LDA gives Ag2CuAsTe4 (space group I-4) a D(E) averaged from about 0.2 eV below to about 0.2 eV above EF of 0.359 states/eV per atom.

HSE06 predicts that AuCdAs (space group P3m1) (remark: doubtful: it relaxed to a cell whose proportions differ from the given one's by over 8%) has a D(E) averaged from about 0.2 eV below to about 0.2 eV above EF of 0.314 states/eV per atom, a Fermi velocity averaged over the Fermi surface of 8.503 10⁵ m/s, a C11 of 59.98 GPa, a C12 of 101.7 GPa, a C13 of 48.55 GPa and a C33 of 62.71 GPa.

r2SCAN+rVV10 gives ScZr2Al (space group P4/mmm) a D(E) averaged from about 0.2 eV below to about 0.2 eV above EF of 1.148 states/eV per atom and a Fermi velocity averaged over the Fermi surface of 2.321 10⁵ m/s.

mBEEF gives GeSiC (space group P3m1) a D(E) averaged from about 0.2 eV below to about 0.2 eV above EF of 0.171 states/eV per atom.

HSE06 predicts that LaAg2GeSi (space group I4mm) (under biaxial strain of +2.4% in the (001) plane, other dimensions fixed) has a D(E) averaged from about 0.2 eV below to about 0.2 eV above EF of 0.224 states/eV per atom, a strain energy Es of 14.25 meV atom⁻¹ and a ⟨σ∥⟩ (tension positive) of 4.330 GPa.

PBEsol predicts that Ta2NbHfN4 (space group Pmm2) has a D(E) averaged from about 0.2 eV below to about 0.2 eV above EF of 0.403 states/eV per atom, a Hill shear modulus of 214.4 GPa, a Hill-averaged Young's modulus of 526.8 GPa, a Poisson's ratio νH in the Hill approximation of 0.229, a longitudinal sound velocity vl (polycrystalline) of 6.806 km/s and a speed of sound (shear waves, polycrystal) of 4.037 km/s.

PBEsol predicts that InB3P2Sb2 (space group P-4m2) has a D(E) averaged from about 0.2 eV below to about 0.2 eV above EF of 0.069 states/eV per atom, a Hill shear modulus of 65.69 GPa, a Hill-averaged Young's modulus of 161.9 GPa, a C11 of 184.7 GPa, a C12 of 44.04 GPa and a C13 of 65.47 GPa.

LDA gives Mg4LaSi3 (space group P4/mmm) (using the Mg4LaGa3 cell parameters) a D(E) averaged from about 0.2 eV below to about 0.2 eV above EF of 0.334 states/eV per atom.

v2-sregTM gives CuAl5 (space group P-1) (using the AgAl5 cell parameters) a D(E) averaged from about 0.2 eV below to about 0.2 eV above EF of 0.363 states/eV per atom.

r2SCAN+SOC predicts that La2Cu3Ge (space group Pmm2) (using the La2Zn3Ge cell parameters) has a D(E) averaged from about 0.2 eV below to about 0.2 eV above EF of 0.563 states/eV per atom.

r2SCAN predicts that Cu5Ge (space group R32) (+0.8% biaxial strain in the (0001) plane) has a D(E) averaged from about 0.2 eV below to about 0.2 eV above EF of 0.284 states/eV per atom, a strain energy Es of 1.359 meV atom⁻¹ and a ⟨σ∥⟩ (tension positive) of 2.093 GPa.

LDA gives CuGaAl (space group I4mm) a D(E) averaged from about 0.2 eV below to about 0.2 eV above EF of 0.335 states/eV per atom and a Fermi velocity averaged over the Fermi surface of 12.06 10⁵ m/s.

HSE06 predicts that ordered Zr0.25Ti0.75N (space group Pmmm) has a D(E) averaged from about 0.2 eV below to about 0.2 eV above EF of 0.309 states/eV per atom.

PBEsol gives Ca2RuZn3 (space group R-3m) a D(E) averaged from about 0.2 eV below to about 0.2 eV above EF of 0.534 states/eV per atom, a Hill shear modulus of 35.01 GPa, a Hill-averaged Young's modulus of 91.42 GPa, a C11 of 116.4 GPa, a C12 of 44.47 GPa and a C13 of 62.45 GPa.

optB88-vdW predicts that VMnIrNi (space group Pmmm) (remark: doubtful) has a D(E) averaged from about 0.2 eV below to about 0.2 eV above EF of 0.955 states/eV per atom, a Fermi velocity averaged over the Fermi surface of 2.948 10⁵ m/s, a spin polarization near EF of -0.22 % and a max. atomic spin moment ms of 2.383 Bohr magnetons.

PBEsol gives MgMnSn (space group P4/nmm) a D(E) averaged from about 0.2 eV below to about 0.2 eV above EF of 0.697 states/eV per atom, a spin polarization near EF of -27.74 %, a Hill shear modulus of 29.97 GPa, a Hill-averaged Young's modulus of 77.28 GPa, a C11 of 110.8 GPa and a C12 of 32.49 GPa.

vdW-DF-cx predicts that InAl4N2As3 (space group R3m) has a D(E) averaged from about 0.2 eV below to about 0.2 eV above EF of 0.087 states/eV per atom.

WC predicts that W2CuNi (space group P4/mmm) has a D(E) averaged from about 0.2 eV below to about 0.2 eV above EF of 1.006 states/eV per atom and a Fermi velocity averaged over the Fermi surface of 3.333 10⁵ m/s.

r2SCAN+D3(BJ) gives Ba2MgSbO6 (space group Fm-3m) a D(E) averaged from about 0.2 eV below to about 0.2 eV above EF of 0.768 states/eV per atom.

revTPSS predicts that ZrVNbN3 (space group P3m1) (on the lattice of ZrTiNbN3) has a D(E) averaged from about 0.2 eV below to about 0.2 eV above EF of 0.626 states/eV per atom.

r2SCAN predicts that SnPbGe4 (space group Imm2) (shear strain of +2.25% between the [010] and [100] directions) has a D(E) averaged from about 0.2 eV below to about 0.2 eV above EF of 0.127 states/eV per atom, a strain energy Es of 0.988 meV atom⁻¹ and a tangential stress of 0.507 GPa.

PBEsol predicts that AlLa2 (space group P4/mmm) (using the MgLa2 cell parameters) has a D(E) averaged from about 0.2 eV below to about 0.2 eV above EF of 1.096 states/eV per atom, an orientationally averaged unscreened plasma frequency of 3.004 eV, a ħω_p,ab of 3.177 eV, a bare c-axis plasma frequency ωp,c of 2.624 eV, a ρ0λ averaged over transport directions of 20.23 10⁻¹⁶ Ω m² and a ρ0λ within the basal plane of 18.28 10⁻¹⁶ Ω m².

optB86b-vdW gives Y2O (space group P63mc) a D(E) averaged from about 0.2 eV below to about 0.2 eV above EF of 0.894 states/eV per atom.

r2SCAN predicts that Ag3In (space group P63/mmc) has a D(E) averaged from about 0.2 eV below to about 0.2 eV above EF of 0.295 states/eV per atom.

Experimentally, BiFeO3 (rhombohedrally distorted perovskite, R3c) has an ordered moment of 4.11 μB (single crystal, for Fe). BLYP predicts that BiFeO3 (space group Pm) (remark: not the ground state) has a D(E) averaged from about 0.2 eV below to about 0.2 eV above EF of 0.212 states/eV per atom, a spin polarization near EF of -26.49 % and a max. atomic spin moment ms of 3.880 Bohr magnetons.

r2SCAN predicts that FeIr7 (space group Fm-3m) (at p = 5 GPa) (remark: not the ground state; doubtful) has a D(E) averaged from about 0.2 eV below to about 0.2 eV above EF of 0.694 states/eV per atom.

vdW-DF3-opt1 predicts that Sr2ZnGa3Al4 (space group P-4m2) has a D(E) averaged from about 0.2 eV below to about 0.2 eV above EF of 0.200 states/eV per atom.

r2SCAN+rVV10 predicts that HfTi2N2 (space group Immm) has a D(E) averaged from about 0.2 eV below to about 0.2 eV above EF of 0.393 states/eV per atom.

BEEF-vdW predicts that Zr2MoAu (space group Fm-3m) (using the Ti2MoAu cell parameters) has a D(E) averaged from about 0.2 eV below to about 0.2 eV above EF of 0.686 states/eV per atom and a Fermi velocity averaged over the Fermi surface of 4.581 10⁵ m/s.

rSCAN predicts that δ′-Ti2N has a D(E) averaged from about 0.2 eV below to about 0.2 eV above EF of 0.419 states/eV per atom.

HSE06 gives Mg3ZrRh4 (space group R-3m) a D(E) averaged from about 0.2 eV below to about 0.2 eV above EF of 0.316 states/eV per atom.

OFR2 gives Sc2Ru3Al (space group Cmmm) a D(E) averaged from about 0.2 eV below to about 0.2 eV above EF of 0.881 states/eV per atom.